Calculated properties

In7P3As4 [R3, no. 146], Sn replacing As (site 2 of 2), 1 in 8 by DD-r2SCANH -> calculated largest eigenvalue gap in the neighborhood of the Fermi level 0.229 eV, total spin magnetic moment of the cell 1 μB, largest on-site spin moment 0.122 μB
CuGaSiSe4 [I-4] by vdW-DF-C09 -> calculated largest eigenvalue gap in the neighborhood of the Fermi level 1.546 eV, calculated electronic gap between occupied and empty levels 1.546 eV
HZn2BO4 [P21, no. 4], neutral vacant B site, 32-atom cell by HSE06 (remark: doubtful) -> calculated largest eigenvalue gap in the neighborhood of the Fermi level 2.684 eV [experiment: undoped HZn2BO4 (P21): band gap = 5.33 eV (powder, 295 K, diffuse reflectance)]
chalcopyrite CuBS2, Se replacing B, 1 in 10 by DD-RSH-CAM (remark: doubtful) -> calculated largest eigenvalue gap in the neighborhood of the Fermi level 0.945 eV [experiment: undoped CuBS2 (I-42d): band gap = 3.61 eV (powder, UV-Vis diffuse reflectance)]
Cs2TeCl4Br2 [I4/mmm, no. 139], neutral vacant Cl site, 36-atom cell by r2SCAN -> calculated largest eigenvalue gap in the neighborhood of the Fermi level 1.031 eV, calculated electronic gap between occupied and empty levels 1.031 eV
orthorhombic antiperovskite Sr3SiO, S replacing O, 1 in 8 by PBEsol -> calculated largest eigenvalue gap in the neighborhood of the Fermi level 0.514 eV, calculated electronic gap between occupied and empty levels 0.514 eV [experiment: undoped Sr3SiO (Pnma): band gap = 0.84 eV (powder, diffuse reflectance)]
lithia (Li2O) [Pnma, no. 62], Ir replacing Li (3-fold site), 6.25% Ir by r2SCAN -> calculated largest eigenvalue gap in the neighborhood of the Fermi level 2.821 eV, calculated electronic gap between occupied and empty levels 2.821 eV [experiment: undoped Li2O (Fm-3m): band gap = 8.0 eV]
MgCd11Zn12S18Se6 [Cm, no. 8] by r2SCANh -> calculated largest eigenvalue gap in the neighborhood of the Fermi level 1.659 eV, calculated electronic gap between occupied and empty levels 1.659 eV
Pt2AgS3 [P-3m1] by HSE12 -> calculated largest eigenvalue gap in the neighborhood of the Fermi level 1.391 eV, calculated electronic gap between occupied and empty levels 1.391 eV
Cu2ZnSiS4 [Pmn21] by HSE06 -> calculated largest eigenvalue gap in the neighborhood of the Fermi level 2.646 eV, calculated electronic gap between occupied and empty levels 2.646 eV [experiment: band gap = 3.25 eV (orthorhombic, wurtzite-derived)]
cinnabar-type mercuric selenide by B3PW91 -> calculated largest eigenvalue gap in the neighborhood of the Fermi level 1.525 eV, calculated electronic gap between occupied and empty levels 1.525 eV [experiment: HgSe (F-43m): band gap = 0.0 eV (zero-gap material)]
Ba2SrTi3O9 [Cmm2, no. 35], neutral vacant O site (site 4 of 4), 30-atom cell by r2SCAN (remark: doubtful: the moment doesn't fit the electron count, so bands are partly filled on this k-mesh) -> calculated largest eigenvalue gap in the neighborhood of the Fermi level 2.127 eV, calculated electronic gap between occupied and empty levels 0.000 eV